Formula, Symmetry, Case, Theory, Remark, Result, experiment
Cu2ZnSnS4, I-4, "Bi substituting for S, 1 in 16", MS1, doubtful: it includes the strain energy of another functional's geometry, substitution energy 2.15 eV, -
yttrium scandium oxide (YScO4), "Cm, #8", "(010) slab, 5.3-Å-thick slab", HISS, -, calculated VBM–CBM gap 4.32 eV, -
calcium lead bromide (Ca2PbBr6), "P-31m, #162", "(10-10) slab, 6.3-Å-thick slab", r2SCAN meta-GGA, -, specific surface energy 0.38 J/m2, -
In3Ga3P4As2, "Pmm2, #25", "P_In× defect (next to 2 As and 2 P), 24-atom supercell", HSE06 hybrid DFT, -, calculated width of the largest electronic gap close to EF 0.760 eV; calculated E_LUMO − E_HOMO 0.760 eV, -
chromium nitride (CrN2), "P-6m2, #187", "(11-20) slab, 9.4-Å-thick slab", TM, doubtful, maximum local spin moment 2.475 Bohr magnetons, -
Ru-Cu-Zn compound RuCuZn2, "Fm-3m, #225", -, rVV10, -, electronic density of states near the Fermi level (within about 0.2 eV) 0.307 states/eV per atom; mean Fermi speed 6.068 10⁵ m/s, -
magnesium zinc tin selenide (Mg2ZnSnSe4), "I-42m, #121", -, HSE06 hybrid DFT, -, formation energy from the elements -0.91 eV atom⁻¹, -
Ti-Rh-Pt compound Ti3RhPt2, -, "film, in (110) orientation,, ~8 Å thick ({110} of the parent tetragonal lattice), outermost Pt replaced by Ni", GGA-PBEsol, -, calculated VBM–CBM gap 0.00 eV, -
Cd3Zn2Te5, I-4m2, -, HSE06 hybrid DFT, -, calculated VBM–CBM gap 1.66 eV, "Zn0.40Cd0.60Te (alloy, F-43m): band gap = 1.84 eV (film, 4.5 K, exciton photoluminescence plus binding energy)"
lanthanum samarium rhodium silicide (LaSmRh4Si4), "Cmmm, #65", -, MACE-MPA-0 (machine-learned potential), -, volume per atom 17.4 Å³/atom, -
Ti-Ta-Ru-Cu compound Ti4TaRu3Cu2, "R3m, #160", "(11-20) slab, 8.7-Å-thick slab", GGA-PBEsol, -, electron work function 4.40 eV, -
yttrium palladium zinc silicide (Y2Pd3ZnSi4), "P-4m2, #115", "Au_Pd defect (4-fold site), 1/12 substitution", GGA-PBEsol, -, electronic density of states near the Fermi level (within about 0.4 eV) 0.322 states/eV per atom, -
Hf5VC2N4, "P3m1, #156", "Hf_V× defect, 48-atom supercell", r2SCAN+D3(BJ)-ATM, "doubtful: the cells may differ in a second way, such as a distortion that only some of them made, so their differences needn't come from the stated change", electronic density of states near the Fermi level (within about 0.4 eV) 0.282 states/eV per atom, -
Ca-Pd-Al compound CaPd4Al6, "P-6m2, #187", "Pd_Al× defect (12-fold site), 33-atom supercell", TM, -, electronic density of states near the Fermi level (within about 0.4 eV) 0.386 states/eV per atom, -
iridium platinum sulfide (IrPt2S6), "C2/m, #12", "freestanding sheet, 2 ML", r2SCAN+SOC, -, electron work function 6.16 eV, -
magnesium platinum gallium germanide (Mg4Pt2GaGe), -, "film, in (11-20) orientation,, about 11 Å thick, orientation given in the ordered crystal's axes, with cadmium in place of the outermost magnesium", HSE06 hybrid DFT, doubtful, electronic density of states near the Fermi level (within about 0.2 eV) 0.305 states/eV per atom, -
Zr-Co-Ga compound Zr3Co2Ga4, "P-6, #174", "Mn_Co defect (next to 3 Ga and 6 Zr), 1/6 substitution", r2SCAN+rVV10, -, electronic density of states near the Fermi level (within about 0.4 eV) 0.422 states/eV per atom, -
hafnium zirconium nitride (Hf3ZrN), "Pm-3m, #221", "V_Hf× defect, 35-atom supercell", r2SCAN meta-GGA, -, electronic density of states near the Fermi level (within about 0.4 eV) 0.878 states/eV per atom, -
PtSTe, "C2/m, #12", "V_Pt× defect, 36-atom supercell", r2SCAN+D3(BJ)-ATM, -, electronic density of states near the Fermi level (within about 0.4 eV) 0.241 states/eV per atom, -
ordered Hg0.5Zn0.5Te, "Pna2_1, #33", "Zn_Hg× defect, 32-atom cell, μi = μi(pure element)", GGA-PBEsol, -, E_form -0.45 eV, -
YZr3C2S2, "P3m1, #156", "N_C defect (next to 6 Zr), 1/8 substitution", HSE06 hybrid DFT, -, electronic density of states near the Fermi level (within about 0.4 eV) 0.249 states/eV per atom, -
BaSb2P, "C2/m, #12", -, r2SCAN meta-GGA, doubtful: the gap is so narrow that the bands may be crossed or inverted, calculated VBM–CBM gap 0.13 eV, -
V4ZnGeC2, "P-6m2, #187", "S_C defect, 1/8 substitution", r2SCAN+SOC, -, substitution energy 1.16 eV, -
BaSr3O4, Pm-3m, "Se substituting for O (next to 2 Ba and 4 Sr), 1 in 16", r2SCAN meta-GGA, -, calculated width of the largest electronic gap close to EF 2.618 eV; calculated E_LUMO − E_HOMO 2.618 eV, -
Mg-La-Zn-In compound MgLaZn2In, "I-4m2, #119", "La_In× defect, 25-atom supercell", DFT-LDA, -, electronic density of states near the Fermi level (within about 0.4 eV) 0.519 states/eV per atom, -
titanium manganese phosphide (Ti6MnP2), "P31m, #157", -, HSEsol, doubtful: the cell's symmetry or starting geometry may have kept it from a lower structure, electronic density of states near the Fermi level (within about 0.4 eV) 0.707 states/eV per atom, -
LaCuNiGe2, I-4m2, -, WC, doubtful: it includes the strain energy of another functional's geometry, formation energy from the elements -0.62 eV atom⁻¹, -
CsBiSTe, "R3m, #160", -, DFT-LDA, doubtful: it includes the strain energy of another functional's geometry, formation energy from the elements -0.74 eV atom⁻¹, -
GaAl4P4As, "Cm, #8", -, TASK, -, "calculated direct gap Eg,dir 2.767 eV", -
U-Ni-Al compound U2Ni3Al, "P6_3/mmc, #194", -, SevenNet-0 (machine-learned potential), -, volume per atom 15.3 Å³/atom, -
copper cadmium tin telluride (Cu2CdSnTe4), "I-42m, #121", -, r2SCAN50, doubtful, calculated width of the largest electronic gap close to EF 2.803 eV, -
holmium ruthenium silicide (HoRu2Si2), "I4/mmm, #139", -, optPBE-vdW, -, net magnetization 0.75 μB per atom, -